{"formula": "Zn3In2Se6", "sg": "R3", "case": "In_Zn", "xc": "r²SCAN+rVV10 with HSE06 band edges", "(+1/0) level relative to the valence band maximum [eV]": 1.86, "(+1/0) level's depth below the conduction band minimum [eV]": 0.02}
{"formula": "ZnRhF5", "sg": "C2/c", "case": "H_i", "xc": "r²SCAN with HSE06 band edges", "ZPL for capture of a valence-band hole (initial charge state 0) [eV]": 2.01, "relaxation energy for hole capture in charge state 0 [eV]": 0.77, "avg. phonon energy (h⁺ capture at q = 0) [meV]": 53, "Huang–Rhys factor S (lower bound, hole capture, q = 0)": 14.5, "classical NMP hole-capture barrier (initial charge state 0) [eV]": 0.49, "emission maximum assuming radiative hole capture by a center of charge 0 [eV]": 1.24}
{"formula": "half-Heusler TiCoAs", "case": "(111) surface, As termination above Co and, on the other side, Ti termination above Co", "xc": "DFT-r2SCAN", "γ_avg [J/m^2]": 2.15, "average isotropic surface stress (positive = tensile) [N/m]": 0.9}
{"formula": "magnesium oxide", "sg": "Fm-3m", "case": "F_O–F_O center", "xc": "PBE0", "(+2/0) level relative to the valence band maximum [eV]": 6.37}
{"formula": "Zn5SeS4", "sg": "I-4m2", "case": "V_S, site 4f at 0 0.5 0.65", "xc": "r²SCAN with HSE06 band edges", "FWHM at 300 K of the luminescence from hole capture by a centre of charge +1 [eV]": 0.56}
{"formula": "GeSi3", "sg": "P-4m2", "case": "V_Si, site 1c at 0.5 0.5 0.5", "xc": "r²SCAN with HSE06 band edges", "remark": "further charges may be stable", "N_unpaired (q = 0)": 0.00, "N_unpaired (q = -1)": 1}
{"formula": "CrMoO4F", "sg": "P4/nmm", "case": "(101) surface, half a layer of O termination above half a layer of F, half a layer of O and Mo", "xc": "r²SCAN+U", "surface energy σ [J/m^2]": 0.74}
{"formula": "B1 sodium chloride", "case": "(100) surface, NaCl termination above NaCl", "xc": "DFT-r2SCAN", "out-of-plane displacement of outer sodium atoms (positive away from the slab centre) [Å]": -0.06, "out-of-plane displacement of outer chlorine atoms (positive away from the slab centre) [Å]": 0.04}
{"formula": "TiSnO4", "sg": "Cm", "case": "V_Ti, site 2a at 0 0 0, in the growth that favours it most", "xc": "r²SCAN with HSE06 band edges", "formation energy with the Fermi level at midgap [eV]": 5.13}
{"formula": "Zn2TeSe", "sg": "I-42d", "case": "V_Se", "xc": "r²SCAN+rVV10 with HSE06 band edges", "remark": "further charges may be stable", "(+2/0) level relative to the valence band maximum [eV]": 0.90, "(+2/0) level's depth below the conduction band minimum [eV]": 1.39, "(0/-2) level relative to the valence band maximum [eV]": 1.70, "(0/-2) level's depth below the conduction band minimum [eV]": 0.59}
{"formula": "zinc tetracyanoplatinate", "sg": "P42/mcm", "case": "(111) surface, half a layer of Pt termination above ZnCN, from the bulk band edges", "xc": "DFT-HSE06", "CBM depth below vacuum [eV]": 3.05}
{"formula": "sulvanite-type copper vanadium selenide", "case": "Vac_Cu", "xc": "r²SCAN with HSE06 band edges", "(0/-1) level relative to the valence band maximum [eV]": 0.16, "(0/-1) level's depth below the conduction band minimum [eV]": 1.57}
{"formula": "SnI2", "sg": "C2/m", "case": "(100) surface, ending in I over Sn, from the bulk band edges", "xc": "DFT-HSE06", "IP [eV]": 6.17, "experiment": "SnI2 (C2/m): ionisation energy 5.64 eV (film, UPS)"}
{"formula": "Heusler Co2TiSn", "sg": "Fm-3m", "case": "(111) surface, ending in half a plane of Ti over Co", "xc": "DFT-r2SCAN", "out-of-plane displacement of outer titanium atoms (positive away from the slab centre) [Å]": -0.24}
{"formula": "alpha-lithium orthoborate", "case": "Mg_Li, site 4e at 0.41 0.57 0.87, in the growth that favours it most", "xc": "r²SCAN with HSE06 band edges", "remark": "further charges may be stable", "formation energy with the Fermi level at midgap [eV]": 0.32}
{"formula": "Sc9Mg3O2", "sg": "P-3m1", "case": "neutral Mg vacancy, site 2d at 1/3 2/3 0.66, Mg-rich", "xc": "DFT-r2SCAN", "energy of formation [eV]": 2.70}
{"formula": "distrontium rhodate", "sg": "I41/acd", "case": "interchange of one Rh atom and one Sr atom, charge: 0", "xc": "DFT-r2SCAN", "energy required to interchange two atoms on nearby lattice sites [eV]": 5.25}
{"formula": "Sr2YAlTe5", "sg": "Cmc21", "case": "Zr_Y, in the growth that favours it most", "xc": "r²SCAN+rVV10 with HSE06 band edges", "remark": "further charges may be stable", "E_f(q = +1, EF = E_VBM) [eV]": -0.66, "E_f(q = 0, EF = E_VBM) [eV]": 0.50, "E_f(q = -1, EF = E_VBM) [eV]": 2.56}
{"formula": "corundum alumina", "sg": "R-3c", "case": "interstitial Be (Be_i) diffusion, q = +2", "xc": "DFT-r2SCAN", "three-dimensional migration energy [eV]": 1.72}
{"formula": "wurtzite-stannite Cu2HgSiS4", "case": "Cu_Si", "xc": "r²SCAN with HSE06 band edges", "remark": "further charges may be stable", "N_unpaired (q = 0)": 1, "N_unpaired (q = -1)": 2, "N_unpaired (q = -2)": 1}
{"formula": "InGaS3", "sg": "Cmc21", "case": "Ga_i", "xc": "r²SCAN+rVV10 with HSE06 band edges", "remark": "further charges may be stable", "(+3/+1) level relative to the valence band maximum [eV]": 1.60, "(+3/+1) level's depth below the conduction band minimum [eV]": 1.17}
{"formula": "alpha-germanium(II) telluride", "case": "Dy replacing Ge, in the growth that favours it most", "xc": "r²SCAN+rVV10 with HSE06 band edges", "remark": "further charges may be stable", "E_f(q = +1, EF = E_VBM) [eV]": 0.74, "E_f(q = 0, EF = E_VBM) [eV]": 1.46}
{"formula": "Ga3AlN4", "sg": "Pm", "case": "Si_Al", "xc": "r²SCAN with HSE06 band edges", "(+1/0) level relative to the valence band maximum [eV]": 3.68, "(+1/0) level's depth below the conduction band minimum [eV]": 0.04}
{"formula": "La2Y3Ni2", "sg": "C2/m", "case": "(001) surface, half a layer of Y termination above La", "xc": "DFT-r2SCAN", "surface energy σ [J/m^2]": 0.96}
{"formula": "Ag2GaAlSe4", "sg": "I-4", "case": "(101) surface, Ag termination above Se, Ag, Se and Ga, from the bulk band edges", "xc": "DFT-HSE06", "CBM depth below vacuum [eV]": 4.02}
{"formula": "antimony trisulfide", "sg": "C2/m", "case": "(001) surface, S termination above Sb, from the bulk band edges", "xc": "DFT-HSE06", "CBM depth below vacuum [eV]": 4.53}
{"formula": "CaHg3Br8", "sg": "R-3m", "xc": "r²SCAN+rVV10", "shortest Hg–Br bond length [Å]": 2.83, "shortest Ca–Br bond length [Å]": 2.88}
{"formula": "La5Zn2Sn", "sg": "I4/mcm", "case": "(001) surface, ending in half a plane of Sn over 2 La", "xc": "DFT-r2SCAN", "surface energy σ [J/m^2]": 0.85}
{"formula": "C12H8MnN4S2", "sg": "C2/c", "case": "(110) surface, 2 H (out of C3H2NS) termination above 2 C, C2H2, CNS, H, H, CH, C3NS (out of C3H2NS) and C", "xc": "r²SCAN+rVV10", "out-of-plane displacement of outer hydrogen atoms (positive away from the slab centre) [Å]": -0.42}
{"formula": "Ca4(CN2)N2", "sg": "Pnma", "case": "(101) surface, Ca termination above N, N (out of CN), Ca, C (out of CN) and N", "xc": "DFT-r2SCAN", "ESS − EV (filled surface states) [eV]": 0.24, "energy of the lowest unoccupied surface state below the CBM [eV]": 0.80, "tensile surface stress τ averaged over in-plane directions [N/m]": 0.4}
{"formula": "Bi6ZnO7(PO4)2", "sg": "C2", "case": "N on O's site, site 4c at 0.18 0.69 0.85", "xc": "DFT-HSE06", "(+1/0) level relative to the valence band maximum [eV]": 0.28, "(+1/0) level's depth below the conduction band minimum [eV]": 3.78, "(0/-1) level relative to the valence band maximum [eV]": 1.29, "(0/-1) level's depth below the conduction band minimum [eV]": 2.77}
{"formula": "Y3AlO6", "sg": "Cmc21", "case": "V_Y, site 8b at 0.19 0.39 0.04", "xc": "DFT-HSE06", "(-1/-3) level relative to the valence band maximum [eV]": 1.96, "(-1/-3) level's depth below the conduction band minimum [eV]": 4.12}